First-principles data

According to DFT (PBEsol), TiTaAl2 (Cmmm) has an intrinsic resistivity at 300 K of 17.5 μΩ cm.
At the DFT (PBEsol) level, vanadium aluminium carbide MAX phase (No. 194) (-0.5% equibiaxial strain in (101̄0)) shows an intrinsic resistivity at 300 K of 15.7 μΩ cm. Experimentally, unstrained V2AlC (P63/mmc) has a resistivity of 25 μΩ cm (300 K).
At the DFT (PBEsol) level, TaTiSi₂C₄ (No. 156) (remark: doubtful) shows an intrinsic resistivity at 300 K of 144.4 μΩ cm.
At the DFT (PBEsol) level, the Ba-Mg-Zn-Ga compound BaMg₂ZnGa (No. 107) shows an intrinsic resistivity at 300 K of 31.0 μΩ cm.
According to DFT (PBEsol), L12 TiPt₃ has an intrinsic resistivity at 300 K of 14.2 μΩ cm.
According to DFT (PBEsol), the Ru-Ir compound Ru₃Ir (No. 25) has an intrinsic resistivity at 300 K of 6.9 μΩ cm.
According to DFT (PBEsol), CaPt6B2 (P6/mmm) has an intrinsic resistivity at 300 K of 7.6 μΩ cm.
According to DFT (r2SCAN), the Cu-Al compound Cu₃Al (No. 123) has an intrinsic resistivity at 300 K of 4.0 μΩ cm.
According to DFT (PBEsol), MoTaCN (No. 157) has an intrinsic resistivity at 300 K of 33.1 μΩ cm.
According to DFT (r2SCAN), Sc2RhPd (Fm-3m) has an intrinsic resistivity at 300 K of 7.4 μΩ cm.
According to DFT (PBEsol), the Mo-Ni-Rh compound Mo₂NiRh (No. 25) has an intrinsic resistivity at 300 K of 14.5 μΩ cm.
According to DFT (PBEsol), the yttrium lanthanum oxide Y₂La₂O (No. 123) has an intrinsic resistivity at 300 K of 75.6 μΩ cm.
According to DFT (r2SCAN), the platinum gallium germanide PtGaGe (No. 216) has an intrinsic resistivity at 300 K of 14.6 μΩ cm.
At the DFT (r2SCAN) level, A15 Nb₃Sb (-1.2% equibiaxial strain in (110)) shows an intrinsic resistivity at 300 K of 63.1 μΩ cm. Measurements on unstrained Nb3Sb (Pm-3n) find a resistivity of 70 μΩ cm (single crystal, 295 K, spot-welded leads).
According to DFT (PBEsol), the Pt-Zn compound PtZn₃ (No. 194) has an intrinsic resistivity at 300 K of 8.6 μΩ cm.
At the DFT (r2SCAN) level, MoNbCSn (No. 164) shows an intrinsic resistivity at 300 K of 38.7 μΩ cm.